Calculated properties

formula & symmetry & theory & average volume per atom [A^3/atom] & measured \\
\hline
hexagonal Y₃PtAl₃Ge₂ & P6̄2m & r2SCAN meta-GGA & 19.8 & - \\
AuBi & P63/mmc & r2SCAN meta-GGA & 25.6 & - \\
rhombohedral HgSrO₂ & R3̄m & MACE-MPA-0+D3(BJ) (machine-learned potential) & 20.6 & HgSrO2 (P3221): volume 20.14 Å³/atom (diffraction) \\
orthorhombic TaRhSi & Pnma & r2SCAN meta-GGA & 14.5 & volume 14.51 Å³/atom (diffraction) \\
tetragonal Mg₃ZnSe₄ & I4̄2m & DFT-LDA & 24.5 & - \\
monoclinic Y₂Mn₂Ga₂B & C2/m & r²SCAN+rVV10 & 16.5 & - \\
VSe & Pnma & PET-OMat-S (machine-learned potential) & 16.1 & VSe (P63/mmc): volume 16.59 Å³/atom (diffraction) \\
rhombohedral Ta₂W₅ & R3̄m & EAM (force field) & 16.4 & - \\
Co3Ni & Pmmn & MACE-MPA-0 (machine-learned potential) & 10.9 & - \\
monoclinic MgSc₄AgZn₂ & C2/m & r2SCAN meta-GGA & 19.9 & - \\
orthorhombic TiRu₄Si₃ & Pmmm & mBEEF & 12.6 & - \\
YSc4 & I4/mmm & DFT (PBEsol) & 25.0 & - \\